Calculated properties

## MnBeB3 in Cm
DFT (r2SCAN) results
atomic volume: 7.6 Å3/atom

## 3R-molybdenum disulfide
HSE06+D3 results
atomic volume: 16.6 Å3/atom
experiment: volume = 17.61 Å³/atom (diffraction)

## ScAl₂MoO₆ in P3̄m1, trigonal
r2SCAN+U results
atomic volume: 10.5 Å3/atom

## Ta8WRe3Au12 in Pm
DFT (r2SCAN) results
atomic volume: 17.2 Å3/atom

## Ti₄ON₄ in I4/m, tetragonal
DFT (r2SCAN) results
atomic volume: 10.0 Å3/atom

## WMo₂B₃ in Cmcm, orthorhombic
r2SCAN+D4 results
atomic volume: 10.2 Å3/atom

## Mg₃BiN in P6₃/mmc, hexagonal
DFT (r2SCAN) results
atomic volume: 17.2 Å3/atom

## β-aluminum titanate in Cmcm, orthorhombic
hybrid DFT (HSE06) results
atomic volume: 10.1 Å3/atom

## Bi₃SbS₆ in Pc, monoclinic
r2SCAN+rVV10 results
atomic volume: 26.8 Å3/atom

## K₈TaMo₇O₂₄ in P4/mmm, tetragonal
DFT (r2SCAN) results
atomic volume: 12.1 Å3/atom

## Nb₅As₄ in I4/m, tetragonal
DFT (r2SCAN) results
atomic volume: 18.9 Å3/atom

## LiCu in R3̄m, rhombohedral
DFT (r2SCAN) results
atomic volume: 13.9 Å3/atom

## NaCdSb in P4̄3m, cubic
DFT (r2SCAN) results
atomic volume: 27.4 Å3/atom

## chalcopyrite cadmium tin phosphide
hybrid DFT (HSE06) results
atomic volume: 25.5 Å3/atom

## TiNb₂Sb in P4₂/mmc, tetragonal
r2SCAN+rVV10 results
atomic volume: 18.0 Å3/atom

## SrGe₂S₂ in P3̄m1, trigonal
r2SCAN+rVV10 results
atomic volume: 26.2 Å3/atom

## Ti4NbN5 in C2/m
DFT (r2SCAN) results
atomic volume: 9.7 Å3/atom

## Hg₃ZnS₄ in I4̄2m, tetragonal
r2SCAN+rVV10 results
atomic volume: 23.8 Å3/atom

## η-Ti₄Zn₂N
DFT (r2SCAN) results
atomic volume: 13.8 Å3/atom

## RbPt₆Cd₆ in Immm, orthorhombic
DFT (r2SCAN) results
atomic volume: 19.3 Å3/atom

## LaMnB4 in Cmmm
DFT (r2SCAN) results
atomic volume: 11.0 Å3/atom

## Cd₂AsI in Pmn2₁, orthorhombic
r2SCAN+rVV10 results
atomic volume: 33.0 Å3/atom

## La₆YCd in I4̄2m, tetragonal
DFT (r2SCAN) results
atomic volume: 34.4 Å3/atom

## Ga₄Al₅ in R3̄m, rhombohedral
DFT (r2SCAN) results
atomic volume: 16.7 Å3/atom